According to PET-OMat-S (machine-learned potential), Sn3TiS4Se4 (R3m, rhombohedral) has an average volume per atom of 25.1 A^3/atom.
According to PBEsol, a neutral W vacancy in TiWTaC3 (Imm2) (30-atom cell) has a mean outward relaxation of the nearest neighbours around the defect of 0.048 Å and a maximum atomic displacement in the host lattice of 0.113 Å.
At the PBE level, a (100) slab of ZnNiCaP2 (I-4m2, tetragonal) (film 7.7 angstroms in thickness) (remark: doubtful: it includes the strain energy of another functional's geometry) shows a surface energy γ of 0.75 J/m2.
At the PBE+D3(BJ) level, Sn2PbO3 (P2_1/m, monoclinic) shows a cell parameter a of 4.842 Å, a b-axis length of 3.906 Å and a c of 11.70 Å.
At the PBEsol level, a (100) slab of ordered PtGe0.5Si0.5 (Pmma, orthorhombic) (film 7.4 angstroms in thickness) shows a density of states N(E) averaged over approximately EF ± 0.2 eV of 0.267 states/eV per atom.
At the PBE+D3(BJ) level, a free-standing 2D crystal of VOBr (vanadium(III) oxide bromide) (Pmmn, orthorhombic) (1 layer thick) shows a formation energy of -1.64 eV atom⁻¹.
At the PBEsol level, CoAuSi2 (Pmn21) (remark: doubtful: it includes the strain energy of another functional's geometry) shows a formation energy of -0.22 eV atom⁻¹.
At the LDA level, an As-for-S substitution (As_S) (next to 3 Hf) in ordered Hf0.5Zr0.5SSe (P3m1, trigonal) ((0001)-oriented, in-plane biaxial strain of +2.4%, 1 of 8 sites doped) (remark: doubtful) shows a M_tot per cell of 0.001 μ_B and a maximum site-projected spin moment of 0.000 μ_B.
According to r2SCAN, VS2 (vanadium(IV) sulfide) (P-3m1, trigonal) has a density of states N(E) averaged over approximately EF ± 0.2 eV of 0.677 states/eV per atom and a mean Fermi velocity ⟨vF⟩ of 3.412 10⁵ m/s.
According to PBE, a (100) slab of ordered Ge0.25Si0.75 (P2/m, monoclinic) (d_slab = 19.2 Å, hydrogen termination) has an electron affinity of 3.89 eV.
At the PBEsol level, a (11-20) slab of AlBNP (P3m1, trigonal) (film 7.9 angstroms in thickness) shows an electron affinity of 3.53 eV.
According to vdW-DF-C09, TaTiSi4 (F222, orthorhombic) has a density of states N(E) averaged over approximately EF ± 0.4 eV of 0.289 states/eV per atom.
At the PET-OMAD-S (machine-learned potential) level, NbSiC2 (R3m, rhombohedral) shows a G_Hill of 76.52 GPa, a Hill Young's modulus EH of 203.2 GPa, a C11 of 331.8 GPa, a C12 of 103.6 GPa, a C13 of 132.9 GPa and a C33 of 373.5 GPa.
At the AM05 level, ZrHf2CN2 (Imm2, orthorhombic) shows a density of states N(E) averaged over approximately EF ± 0.4 eV of 0.250 states/eV per atom.
According to PBE, the (100) surface of TiSiO4 (Cmmm) (6.3 Å film) has a surface energy γ of 0.35 J/m2.
At the MACE-MPA-0 (machine-learned potential) level, the (11-20) surface of ScCu2InO4 (P-3m1) (8.1 Å film) shows a surface energy γ of 0.92 J/m2.
According to WC, the (100) surface of MnVO4 (Pmn21) (7.2 Å film) has a work function φ of 5.52 eV.
At the r2SCAN+rVV10 level, a (100) slab of AgLiNa3Cl3Br2 (Imm2, orthorhombic) (film 7.9 angstroms in thickness) shows an ionization potential of 5.77 eV.
At the PBE level, half-Heusler yttrium platinum antimonide shows an average volume per atom of 24.2 A^3/atom. As measured, YPtSb (F-43m) has a volume of 23.05 Å³/atom (diffraction).
According to HSE06@PBE, the (010) surface of CaC2-II (C2/c) (6.1 Å film) has an ionization potential of 5.78 eV.
According to PBEsol, a C-for-N substitution (C_N) (site 7 of 8) in ordered Ge0.5Si2.5N4 (Pm, monoclinic) (x_C = 12.5%) has a M_tot per cell of 1 μ_B and a maximum site-projected spin moment of 0.341 μ_B.
At the PBE level, the (001) surface of SnOS (P213) (8.6 Å film) (remark: doubtful: it includes the strain energy of another functional's geometry) shows a surface energy γ of 0.41 J/m2.
According to SevenNet-l3i5 (machine-learned potential), ordered Hg0.5Zn0.5Se0.5Te0.25S0.25 (R3m, rhombohedral) has a formation energy of -0.38 eV atom⁻¹.
At the PET-MAD-S 1.6 (machine-learned potential) level, Tl3Br2I (P-6m2) shows a bulk modulus B0 of 17 GPa.